DFT-PBE gives KSbP2 [Fd-3m] a volume of 47.2 Å³ per atom.

DFT-PBEsol predicts that Be3Ga [P-6m2, #187] has a calculated band gap of 0.00 eV.

DFT-PBEsol predicts that Pb2Zn2S3Se [P3m1] has a volume of 26.2 Å³ per atom.

DFT-PBEsol gives Na2Li3F5 [I4/mmm] (-3% biaxial strain in the (001) plane) a mean electron mass of 0.81 electron masses.

DFT (LDA) predicts that B6N5P [Cm, #8] (remark: doubtful: it includes the strain energy of another functional's geometry) has an energy of formation of -1.07 eV per atom.

PBE0@PBE gives wurtzite AlAs (under biaxial strain of +1.5% in the (0001) plane) a calculated smallest direct gap of 2.822 eV. Measurements on unstrained AlAs (zincblende, F-43m) find a smallest direct gap of 3.14 eV (300 K, transmission).

PBE0@PBE gives a two-dimensional (2D) nanosheet of BaBi2Te4 a calculated band gap of 2.23 eV.

PBE0@PBE predicts that Zn4S3Se [P3m1, #156] (under biaxial strain of +2% in the (0001) plane) has a calculated band gap of 3.17 eV.

rigid-ion Morse (force field) gives 1T-Li2MnO2 a volume of 9.3 Å³ per atom. In the lab, Li2MnO2 (P-3m1) shows a volume of 9.38 Å³/atom (diffraction).

DFT-r2SCAN predicts that W2MoSi6 [C222, #21] (under biaxial strain of -1.2% in the (100) plane) has a volume of 13.1 Å³ per atom.

DFT-r2SCAN gives Y2PbSnO6 [R32, #155] (remark: doubtful: it includes the strain energy of another functional's geometry) an energy of formation of -2.52 eV per atom.

DFT-r2SCAN predicts that ZrTi3O8 [Immm] (-1% biaxial strain in the (001) plane) has a longest distance from Zr to its first shell of neighbours of 2.074 Å and a strain normal to the (001) plane of 0.342 %.

DFT-r2SCAN predicts that Ni3Sn2Sb2 [C2/m, #12] has a mean distance from the Sb site to its 5 nearest neighbours of 2.613 Å.

DFT-PBE predicts that delta-WN [P-6m2, #187] (+1.2% [1-100] uniaxial strain) has a mean transverse strain of -0.280 %.

MS2 predicts that MgLaLuO4 [I4mm] has a volume of 12.4 Å³ per atom.

DFT-PBE gives Sr2ScTaO6 [P4/mmm, #123] (sheared by +3.6% between the [110] and [001] axes) an energy relative to the unstrained cell of 3.665 meV/atom and a shear stress of 2.437 GPa.